compound	space group	case	observed	method	remark	result
W2MoS3Se3	Cm	-	-	GLLB-SC	doubtful	electron effective mass 0.57 mₑ
wurtzite cuprous chloride	P6_3mc	-	volume 21.25 Å³/atom (diffraction)	CHGNet 0.3.0 (machine-learned potential)	-	atomic volume 19.7 A^3/atom
Pt4SeS7	P3m1	isolated sheet, 3 layers	-	HSE03	-	calculated bandgap 0.82 eV
Cs2Mn3S4	Ibam	-	-	DFT (LDA)	not the ground state; doubtful: the moment doesn't fit the electron count, so bands are partly filled on this k-mesh	calculated gap between the highest occupied and lowest unoccupied levels 0.000 eV
InScSe3(11-20)	P6_3/mmc	4.3 Å film	-	DFT-PBE	-	E_vac − E_CBM 4.20 eV
ThIr	Cmcm	-	-	DFT-r2SCAN	-	a-axis length 3.920 Å; unit-cell parameter b 11.44 Å; c 4.182 Å
orthorhombic MgSiN2	Pna21	(100) surface, 5.3 Å film	-	DFT-PBE	-	surface energy σ 1.68 J/m²
Sn2S3Se	Cm	isolated sheet, 3 layers	-	DFT (LDA)	doubtful	E_vac − E_CBM 5.27 eV
MoGeO4(0 1 0)	Cmmm	10.1 Å film	-	DFT-r2SCAN	not the ground state	net spin moment 0.27 μB per atom
Sn3S4Se2	Cm	isolated sheet, 2 layers	-	HSE06@PBE	-	calculated bandgap 1.58 eV
rhombohedral aluminium fluoride	-	-	band gap 11.0 eV (approximate value)	DFT-PBEsol	-	calculated smallest valence-to-conduction band gap at the same k-point 7.697 eV
InGa4AlN6(0 1 0)	Cm	4.9 Å film	-	DFT-PBE	-	surface energy σ 1.63 J/m²
SrIrP	P213	-	-	SCAN	-	density of states N(E) averaged over approximately EF ± 0.4 eV 0.222 states/eV per atom
SrInAl2Sb(11-20)	P3m1	6.8 Å film	-	DFT-PBEsol	-	workfunction 3.68 eV
Al5P2As3	Cm	-	-	PW91	doubtful: it includes the strain energy of another functional's geometry	formation energy from the elements -0.58 eV/atom
CuPt-ordered InGaAs2	R3m	Sn_{In}, 1 in 7	-	PBE+D3(BJ)	doubtful: it includes the strain energy of another functional's geometry	ΔE_sub 0.77 eV